m = 4 monophosphate tungsten bronze W2O4(PO4): calculated and measured properties

Volume: calculated: r²SCAN 13.92 Å³/atom; r²SCAN+rVV10 13.66 Å³/atom; r²SCAN+U 13.87 Å³/atom | experiment: 13.69 Å³/atom (diffraction)